Q: What does r2SCAN+D3(BJ) give for orthorhombic tellurium dioxide (TeO2) (Pmc21) (remark: without LO-TO splitting)?
A: The highest optical phonon frequency at Γ is 809 cm-1.
Experiment gives TeO2 (alpha-TeO2 tetragonal, P41212) a highest zone-centre phonon of 784 cm⁻¹ (single crystal, polarized Raman).

Task: estimate the DFT-HSE06 result for tetragonal LuPd2Ag (P4/mmm) (lattice fixed to that of ScPd2Ag) (remark: without LO-TO splitting).
Answer: highest optical phonon frequency at Γ 198 cm-1

Task: estimate the DFT-HSE06 result for hexagonal NaBrF2 (P63/mmc) (remark: without LO-TO splitting).
Answer: highest optical phonon frequency at Γ 530 cm-1

Task: estimate the PET-OMAD-S (machine-learned potential) result for hexagonal NaZnP (P-6m2) (remark: without LO-TO splitting).
Answer: highest optical phonon frequency at Γ 346 cm-1

Task: estimate the DFT-PBEsol result for tetragonal Na2BaS2 (I4/mmm) (remark: without LO-TO splitting).
Answer: highest optical phonon frequency at Γ 256 cm-1

Q: What does DFT-PBEsol give for orthorhombic antimony pentoxide (Sb2O5) (Fdd2) (remark: without LO-TO splitting)?
A: The highest optical phonon frequency at Γ is 833 cm-1.

Q: What does DFT-r2SCAN give for monoclinic TlRbBi2S4 (C2) (remark: without LO-TO splitting)?
A: The highest optical phonon frequency at Γ is 290 cm-1.

Q: What does PET-MAD-S 1.6 (machine-learned potential) give for tetragonal LiY2Ag (P4/mmm) (remark: without LO-TO splitting)?
A: The highest optical phonon frequency at Γ is 339 cm-1.

Q: What does EAM (force field) give for Ta4FeCo (I422) (remark: without LO-TO splitting)?
A: The highest optical phonon frequency at Γ is 304 cm-1.

Task: estimate the DFT-r2SCAN result for tetragonal platinum(II) sulfide (PtS) (P42/m) (-1.5% uniaxial strain parallel to [110]) (remark: without LO-TO splitting).
Answer: highest optical phonon frequency at Γ 444 cm-1

Q: What does DFT (LDA) give for tetragonal Hf2MoNi (P4/mmm) (lattice fixed to that of Hf2MoPd) (remark: doubtful: differences from other cells or methods may come from unequal k-meshes, smearings or other settings; without LO-TO splitting)?
A: The highest optical phonon frequency at Γ is 189 cm-1.

Task: estimate the DFT-PBEsol result for hexagonal Ni2Co3Pd (P-6m2) ((11-20) in-plane biaxial strain of -0.5%) (remark: without LO-TO splitting).
Answer: highest optical phonon frequency at Γ 309 cm-1

Task: estimate the HISS result for cubic ZnRh2In (Fm-3m) (remark: without LO-TO splitting).
Answer: highest optical phonon frequency at Γ 212 cm-1

Task: estimate the r2SCAN+D3(BJ) result for monoclinic KAgO2 (C2/c) (remark: without LO-TO splitting).
Answer: highest optical phonon frequency at Γ 599 cm-1

Q: What does DFT-PBEsol give for orthorhombic Ti2LiAl3 (Cmmm) (remark: without LO-TO splitting)?
A: The highest optical phonon frequency at Γ is 432 cm-1.

Q: What does vdW-DF2 give for tetragonal Ti2W (I4/mmm) ((001) in-plane biaxial strain of +3%) (remark: without LO-TO splitting)?
A: The highest optical phonon frequency at Γ is 268 cm-1.